First-principles data

* rhombohedral Ca₂Pd₃Ge (space group R3̄m): r2SCAN ΔEf -0.81 eV atom⁻¹
* monoclinic ordered Ta₀.₅Nb₀.₅N (space group C2/m), biaxially strained by -1.5% in the (001) plane: rSCAN calculated VBM–CBM gap 0.00 eV
* trigonal Hf₂TaS₅Se (space group P3m1): PBE calculated VBM–CBM gap 0.00 eV
* rhombohedral ordered MnHf₀.₅Ti₀.₅O₃ (space group R3): HSE06 calculated VBM–CBM gap 3.39 eV
* ilmenite-type zinc tin trioxide (space group R3̄): PBE+D3(BJ) calculated Eg (direct) 1.293 eV; vs measured: band gap = 3.7 eV (powder, optical absorption)
* TiHf2TaSi4 (space group Pmmm): PBEsol cell volume per atom 15.9 Å³ per atom
* rhombohedral B₅AsSb₄ (space group R3m): PET-OMAD-S (machine-learned potential) cell volume per atom 17.0 Å³ per atom
* Ga2AlP3 (space group P-3m1): PBE cell volume per atom 16.9 Å³ per atom
* hexagonal Ta₃Nb₂VN₆ (space group P6̄): PBE a 5.194 Å, c-axis lattice parameter 5.760 Å, crystallographic density Dx 10.66 g/cm3, average nearest-neighbour interatomic distance 2.075 Å, shortest N–neighbor distance in the first coordination shell 2.036 Å, longest N bond length in the first coordination shell 2.175 Å
* tetragonal Sr₂TiBiO₆ (space group P4/mmm): r2SCAN ΔEf -2.59 eV atom⁻¹
* rhombohedral CdZrN₂ (space group R3̄m), constrained to the SrZrN₂ lattice: PBE average nearest-neighbour interatomic distance 2.376 Å, ⟨dNN⟩ (Cd site, 6-fold coordination) 2.648 Å
* tetragonal CSi₇ (space group I4̄2m): r2SCAN θD^el 740.4 K
* trigonal Mg₂CdZn₃O₆ (space group P3m1), biaxially strained by -1% in the (112̄0) plane: PBEsol+D3 calculated Eg (direct) 1.480 eV
* In4GaAlP6 (space group Pm), -1.5% uniaxial strain along [100]: PBE cell volume per atom 24.3 Å³ per atom
* Lu2CdS4 (space group Fd-3m): vdW-DF-C09 calculated VBM–CBM gap 0.90 eV; vs measured: band gap = 2.5 eV (powder, 300 K, optical)
* CaCl2-type calcium dibromide, under biaxial strain of +2.4% in the (100) plane, other dimensions fixed: vdW-DF-cx direction-averaged hole mass mh (harmonic mean) 0.893 mₑ, ΔE vs. the undeformed cell 5.777 meV per atom, mean biaxial stress (tension positive) 1.118 GPa
* thallium monoiodide, free-standing 2D crystal, biaxial strain ε∥ = +0.5%: r2SCAN lowest q = 0 optical phonon frequency ν_opt (minus sign if imaginary) 20.36 1/cm
* B2 TiRu, at 7.5 gigapascals: PBEsol density of states within about 0.2 eV of the Fermi energy 0.253 states/eV per atom, mean Fermi speed 7.600 10⁵ m/s, temperature of fusion (T_fus) 2726 K; vs measured: TiRu (CsCl type, Pm-3m) at ambient pressure: melting point = 2120 °C
* TiO2 (space group P42/nmc), on the lattice of ZrO2: rigid-ion Morse (force field) lowest q = 0 optical phonon frequency ν_opt (minus sign if imaginary) 150.0 1/cm
* trigonal iridium(IV) selenide (space group P3̄m1), biaxially strained by +2.4% in the (0001) plane: PBE+D3(BJ) out-of-plane strain normal to (0001) -1.891 %
* orthorhombic ordered W₀.₂₅Mo₀.₇₅C (space group Pmm2): SevenNet-0 (machine-learned potential) G_VRH 136.8 GPa, Hill-averaged Young's modulus 364.4 GPa, Hill-averaged Poisson ratio 0.332, longitudinal acoustic velocity (polycrystalline average) 7.283 km/s, transverse acoustic velocity vT in polycrystalline form 3.654 km/s, θD^el 556.7 K
* cubic Be₁₅Zr₆Ni₈ (space group Fm3̄m): PBE cell volume per atom 11.6 Å³ per atom
* AlInGa6Sb6As2 (space group Imm2): LDA calculated VBM–CBM gap 0.00 eV
* Al4Se3S (space group P3m1), -0.8% biaxial strain in the (0001) plane: PBEsol+D3(BJ) calculated VBM–CBM gap 1.08 eV